- Ti3Se4 in C2/m, #12, P = 2 GPa: TM (remark: doubtful) maximum atom-resolved spin moment 0.286 Bohr magnetons
- Mg3MnO4 in Cmmm, #65: mTASK maximum atom-resolved spin moment 4.609 Bohr magnetons
- Pb2FeNbO6 in Fm-3m, #225, in the unit cell of Pb2AlNbO6: r2SCAN maximum atom-resolved spin moment 4.113 Bohr magnetons [lab value: unstrained PbFe0.5Nb0.5O3 (alloy, rhombohedral perovskite, R3): ordered moment = 2.55 μB (polycrystal, for Fe, 4.2 K, neutron diffraction)]
- iron(II) pyrophosphate in C2/m, #12: r2SCAN maximum atom-resolved spin moment 3.692 Bohr magnetons
- Mn2Cl2BrI in Cm, #8, parallel magnetic moments: PBEsol maximum atom-resolved spin moment 4.568 Bohr magnetons
- 2H delafossite cuprous chromite, +0.75% (0001) biaxial strain: HSE06 maximum atom-resolved spin moment 2.898 Bohr magnetons [lab value: unstrained CuCrO2 (R-3m): ordered moment = 2.8 μB (single crystal, for Cr, 5 K, neutron diffraction)]
- Sr3Fe3Si2SbO14 in P321, spins up-up-down: WC maximum atom-resolved spin moment 3.988 Bohr magnetons, energy relative to the FM-initialized state -46.45 meV per Fe atom [lab value: Sr3Fe3Si2SbO14 (P321): ordered moment = 4.31 μB (for Fe, 1.8 K, neutron powder diffraction)]
- ReMo2Se4Te2 in P3m1, #156: rev-vdW-DF2 (remark: doubtful) maximum atom-resolved spin moment 0.341 Bohr magnetons
- CaFeOTe in P21/m, #11, -2% (001) biaxial strain: r2SCAN maximum atom-resolved spin moment 3.401 Bohr magnetons, elastic strain energy 7.539 meV/atom, average in-plane normal stress (+ tensile, − compressive) -2.966 GPa
- MoSbF6 in R-3, #148, in the unit cell of MoBiF6: r2SCAN maximum atom-resolved spin moment 2.595 Bohr magnetons, median optical transition energy 8.305 eV
- Ba2LaRuO6 in R-3, +1% uniaxial strain along [0001]: r2SCAN maximum atom-resolved spin moment 2.101 Bohr magnetons, elastic strain energy 0.446 meV/atom, σ_uniaxial (tensile > 0) 1.010 GPa [lab value: unstrained Ba2LaRuO6 (P-1): ordered moment = 1.96 μB (powder, for Ru, neutron diffraction)]
- Cs3MoO8 in I-42m, #121: r2SCAN maximum atom-resolved spin moment 0.913 Bohr magnetons, median optical transition energy 10.06 eV
- NaOsBr6 in R-3m, #166, P = 1 GPa: HSE06 maximum atom-resolved spin moment 2.202 Bohr magnetons
- InMgTiCl6 in P312, #149, in the unit cell of InCdTiCl6: optB86b-vdW maximum atom-resolved spin moment 0.870 Bohr magnetons
- Cs2FeBrF6 in I4/mmm, +2.4% uniaxial strain along [110]: r2SCAN maximum atom-resolved spin moment 4.219 Bohr magnetons, elastic strain energy 1.088 meV/atom, σ_uniaxial (tensile > 0) 1.000 GPa
- UO2Br in Cmcm, #63, +2.4% uniaxial strain parallel to [100]: HSE06+D3(BJ) maximum atom-resolved spin moment 0.864 Bohr magnetons, elastic strain energy 13.89 meV/atom, σ_uniaxial (tensile > 0) 9.019 GPa